Co5Nb (Cmmm) | rev-vdW-DF2+SOC | net magnetic moment: 0.8 μB/atom
CoSb3 (Im-3) | hybrid DFT (HSE06) | volume: 23 Å³/atom; vs measured: volume = 23.05 Å³/atom (diffraction)